First-principles data

* lanthanum tungsten oxide (LaWO4) (space group Cmmm, No. 65): HSE06 atomic volume 14.3 Å³/atom
* W3ZrS7Te (space group P3m1, No. 156), under biaxial strain of -1.6% in the (0001) plane: r2SCAN+D3(BJ) atomic volume 19.3 Å³/atom
* Pb3SnTe4 (space group C2/m), +0.5% biaxial strain in the (001) plane: r2SCAN atomic volume 34.5 Å³/atom
* indium gallium aluminum nitride (In2Ga3Al2N7) (space group R3m, No. 160): PET-OMat-S (machine-learned potential) atomic volume 12.6 Å³/atom
* Ba2ZnAl intermetallic (space group Imm2, No. 44), under biaxial strain of -2.25% in the (100) plane: PBEsol atomic volume 29.7 Å³/atom
* Lu3Fe2Co6Ni intermetallic (space group R-3m, No. 166): PBEsol atomic volume 13.5 Å³/atom
* Ta5Co intermetallic (space group P4/mmm, No. 123): r2SCAN-L atomic volume 16.9 Å³/atom
* L12 Pd3Sn (space group Pm-3m), -2% biaxial strain in the (001) plane: r2SCAN atomic volume 15.7 Å³/atom; vs experiment: unstrained Pd3Sn (Pm-3m): volume = 15.61 Å³/atom (diffraction)
* C6H4ClNO2 (space group P-1, No. 2): rVV10 atomic volume 10.8 Å³/atom; vs experiment: volume = 11.04 Å³/atom (90 K, diffraction)
* BaSrLa2N2O2 (space group R3m, No. 160), ordering with R3m symmetry, 10% of pairs unlike: HSE06 atomic volume 19.4 Å³/atom
* GeFe2O4 (space group Fd-3m, No. 227), under biaxial strain of -2% in the (111) plane: r2SCAN atomic volume 10.4 Å³/atom; vs experiment: unstrained GeFe2O4 (Fd-3m): volume = 10.63 Å³/atom (diffraction)
* MnIn2Al6 (space group P-62c): BEEF-vdW atomic volume 18.4 Å³/atom
* Ta2W2Co (space group I4/mmm): LDA (remark: not the ground state; doubtful) atomic volume 15.1 Å³/atom
* CoPd (space group R-3m), at 9 GPa: r2SCAN-L atomic volume 12.7 Å³/atom
* Ce2Ni4InSi3 (space group P-4m2): SevenNet-l3i5 (machine-learned potential) atomic volume 16.3 Å³/atom
* sodium lanthanum cobalt oxide (NaLaCo4O8) (space group F-43m, No. 216): PBEsol atomic volume 10.7 Å³/atom
* TaSiSe2 (space group P63/mmc, No. 194): PBEsol atomic volume 20.5 Å³/atom
* scandium bismuth sulfide (ScBiS3) (space group R3c, No. 161), under biaxial strain of -2% in the (0001) plane: HSE06 atomic volume 23.5 Å³/atom
* YAu2Zn5 (space group Immm), +0.75% biaxial strain in the (001) plane: PBEsol atomic volume 17.4 Å³/atom
* C6H8I4Hg2N2 (space group P-1, No. 2), at a pressure of 4 GPa: r2SCAN+D4 atomic volume 14.6 Å³/atom
* tantalum tungsten sulfide (TaWS5) (space group C2/c, No. 15): PET-OMat-S (machine-learned potential) atomic volume 21.8 Å³/atom
* Ta2Ir5Co intermetallic (space group Amm2, No. 38), under biaxial strain of +1% in the (001) plane: PET-OMat-S (machine-learned potential) atomic volume 14.9 Å³/atom
* Sc2Bi2Sb2Te9 (space group Cm, No. 8), at a pressure of 2 GPa: PET-MAD-S 1.6+D3(BJ) (machine-learned potential) atomic volume 30.7 Å³/atom
* YSn2 intermetallic (space group Cmcm, No. 63): r2SCAN atomic volume 26.4 Å³/atom
* yttrium titanium oxide (Y3TiO) (space group Pm-3m, No. 221): MS-PBEl atomic volume 22.8 Å³/atom
* Ne (neon) (space group Im-3m, No. 229): HSE06+D3 (remark: doubtful: two programs disagree under rVV10) atomic volume 18.1 Å³/atom
* Pt2Pd3 intermetallic (space group I4/mmm, No. 139): AM05 atomic volume 14.5 Å³/atom
* Zn6Te5Se (space group C2/m, No. 12): SevenNet-0 (machine-learned potential) atomic volume 23.2 Å³/atom
* Cu2ZnGeSe4 (copper zinc germanium selenide) (space group Pmn21, No. 31), under biaxial strain of +1.6% in the (100) plane: r2SCAN atomic volume 22.2 Å³/atom; vs experiment: unstrained Cu2ZnGeSe4 (I-42m): volume = 21.73 Å³/atom (diffraction)
* Co2Cu7Sn3 intermetallic (space group P3m1, No. 156): PBEsol atomic volume 13.4 Å³/atom
* Y3Zn2Ga intermetallic (space group P-3m1, No. 164): r2SCAN atomic volume 22.7 Å³/atom
* zirconium indium telluride (Zr2InTe4) (space group P2/m, No. 10): MACE-MPA-0 (machine-learned potential) atomic volume 33.9 Å³/atom